How well do first-principles methods describe CsAgO (I4/mmm)?

Lattice constant a. Calculations give 10.36 Å with HSE06, 10.13 Å with GGA-PBEsol, 10.42 Å with GGA-PBE and 10.26 Å with r²SCAN. Measurements give 10.243 Å (diffraction).

Lattice constant c. Calculations give 6.223 Å with HSE06, 6.298 Å with GGA-PBE, 6.145 Å with GGA-PBEsol and 6.196 Å with r²SCAN. In the lab it is 6.168 Å (diffraction).

Volume. Calculations give 28.31 Å³/atom with CAM-B3LYP, 26.49 Å³/atom with r2SCAN+D3(BJ), 28.55 Å³/atom with SevenNet-0 (machine-learned potential), 27.13 Å³/atom with PET-MAD-S 1.6 (machine-learned potential), 26.03 Å³/atom with vdW-DF3-opt1, 27.72 Å³/atom with optB88-vdW, 28.48 Å³/atom with GGA-PBE, 27.63 Å³/atom with PBE+D4, 26.29 Å³/atom with GGA-PBEsol, 28.2 Å³/atom with CHGNet 0.3.0 (machine-learned potential), 27.16 Å³/atom with r²SCAN, 25.18 Å³/atom with LDA, 28.32 Å³/atom with PET-OMat-S (machine-learned potential) and 27.81 Å³/atom with HSE06. In the lab it is 26.96 Å³/atom (diffraction).